Calculations on BaCo₂Ge₂ in No. 139 with DFT (r2SCAN) yield an a of 3.983 angstrom and a c-axis lattice parameter of 12.34 angstrom. In the lab, it shows a = 4.086, c = 11.779 Å (X-ray diffraction). Calculations on Ti₅Ru₈Al₃ in No. 10 with DFT (r2SCAN) yield an a of 6.789 angstrom, a length of lattice vector b of 3.048 angstrom and a c-axis lattice parameter of 10.90 angstrom.